[DFT (r2SCAN)] ytterbium silver germanide YbAgGe (space group P6̄2m): average volume per atom = 20.6 Å3/atom; vs measured: volume = 19.81 Å³/atom (diffraction)
[DFT (r2SCAN)] CaScBi intermetallic (space group I4/mmm): average volume per atom = 29.0 Å3/atom
[DFT (r2SCAN)] Gd(CN₂)Cl (space group P2₁/m): average volume per atom = 14.6 Å3/atom
[DFT (r2SCAN)] lithium aluminum oxide Li₅AlO₄ (space group Pmmn): average volume per atom = 9.2 Å3/atom; vs measured: volume = 9.35 Å³/atom (diffraction)
[hybrid DFT (HSE06)] lithium zinc titanium oxide Li₂Zn₃Ti₆O₁₆ (space group P2₁): average volume per atom = 10.8 Å3/atom
[DFT (r2SCAN)] Na₂Au intermetallic (space group I4/mcm): average volume per atom = 24.9 Å3/atom; vs measured: volume = 25.31 Å³/atom (diffraction)
[hybrid DFT (HSE06)] barium zinc nitride Ba₂ZnN₂ (space group I4/mmm): average volume per atom = 22.5 Å3/atom; vs measured: volume = 22.51 Å³/atom (diffraction)
[r2SCAN+rVV10] cadmium beryllium selenide CdBeSe₂ (space group I4̄2d): average volume per atom = 21.9 Å3/atom
[HSEsol] wurtz-stannite Cu₂MgSiSe₄: average volume per atom = 21.6 Å3/atom; vs measured: volume = 21.98 Å³/atom (293 K, diffraction)
[DFT (r2SCAN)] Cs4IrO4 (space group C2/m): average volume per atom = 24.8 Å3/atom
[r2SCAN+rVV10] barium bismuth iodide Ba₄Bi₂I (space group I4̄2d): average volume per atom = 42.3 Å3/atom
[DFT-PBEsol] calcium silver germanide CaAg₂Ge₂ (space group I4/mmm): average volume per atom = 19.9 Å3/atom; vs measured: volume = 20.49 Å³/atom (diffraction)